DFT results

Crystal; Space group; Case; Method; Remark; Result; measured
gamma-YDS; -; -; HSE; -; "theoretical widest gap near the Fermi level 6.756 eV; theoretical gap between filled and empty levels 6.756 eV"; -
BiSF; Pnma; -; HSE06+D3(BJ); -; "theoretical widest gap near the Fermi level 2.724 eV; theoretical gap between filled and empty levels 2.724 eV"; -
CsLiMgS2; C2/m; Te-on-S substitution (Te_S) (5-fold site), 1 of 12 replaced; HSE06+SOC; -; "theoretical widest gap near the Fermi level 3.491 eV; theoretical gap between filled and empty levels 3.491 eV"; -
GaAl3PAs3; Pmm2; In substituting for Ga, 1 in 4; HSE; -; "theoretical widest gap near the Fermi level 2.021 eV; theoretical gap between filled and empty levels 2.021 eV"; -
LiAlO2; I41/amd; neutral O vacancy, 40-atom cell; vdW-DF-cx; -; "theoretical widest gap near the Fermi level 3.681 eV; theoretical gap between filled and empty levels 3.681 eV"; -
SnS2; R-3m; Se substituting for Sn (site 2 of 2), 1 in 12; HSEsol; -; "theoretical widest gap near the Fermi level 1.769 eV; theoretical gap between filled and empty levels 1.769 eV"; undoped SnS2 (phase not stated): band gap 2.18 eV (bulk)
silver(I) nitrate (AgNO3); R-3c; -; GGA-PBEsol; -; "theoretical widest gap near the Fermi level 1.580 eV; theoretical gap between filled and empty levels 1.580 eV"; -
In5GaP5As; Pmm2; neutral vacant P site (Va_P) (site 4 of 5), supercell of 24 atoms; HSE; doubtful: the run may have ended in a false, metastable or unconverged electronic or spin state; "theoretical widest gap near the Fermi level 0.682 eV; net spin moment of the cell 0.250 μB; largest spin moment on one atom 0.042 μB"; -
CaAgAsO4; Cmcm; Si-on-As substitution (Si_As), 1 of 4 replaced; HSE; -; "theoretical widest gap near the Fermi level 2.579 eV; theoretical gap between filled and empty levels 0.000 eV; net spin moment of the cell 1 μB; largest spin moment on one atom 0.131 μB"; -
Hg2B23P10As10Sb5; C2; far pair; r2SCANh; -; "theoretical widest gap near the Fermi level 0.471 eV; theoretical gap between filled and empty levels 0.471 eV"; -
ScAl2CNO; R-3m; La-on-Sc substitution (La_Sc) (next to 6 C), 1 of 6 replaced; r²SCAN; -; "theoretical widest gap near the Fermi level 0.386 eV; theoretical gap between filled and empty levels 0.386 eV"; -
cation-ordered rock salt trilithium niobate; -; Ni-on-Li substitution (Ni_Li), 1 of 12 replaced; LDA+U; doubtful; theoretical widest gap near the Fermi level 0.875 eV; -
NaSr4B3N6; Im-3m; neutral vacant Sr site (Va_Sr), supercell of 28 atoms; r²SCAN; -; "theoretical widest gap near the Fermi level 2.484 eV; theoretical gap between filled and empty levels 0.000 eV"; -
m-lanthanum orthovanadate; -; -; vdW-DF-C09; -; "theoretical widest gap near the Fermi level 3.562 eV; theoretical gap between filled and empty levels 3.562 eV"; optical gap 3.4 eV (roughly, from a Tauc plot that assumes an indirect gap, at room temperature, by diffuse reflectance, on a polycrystal)
CaMg5P4; P-3m1; -; HSE; -; "theoretical widest gap near the Fermi level 1.964 eV; theoretical gap between filled and empty levels 1.964 eV"; -
manganese gallium oxide (MnGa2O4); I-4; -; HISS; -; "theoretical widest gap near the Fermi level 3.701 eV; theoretical gap between filled and empty levels 3.701 eV; largest spin moment on one atom 4.332 μB"; MnGa2O4 (cubic, Fd-3m): ordered moment 3.6 μB (for Mn, 4.2 K)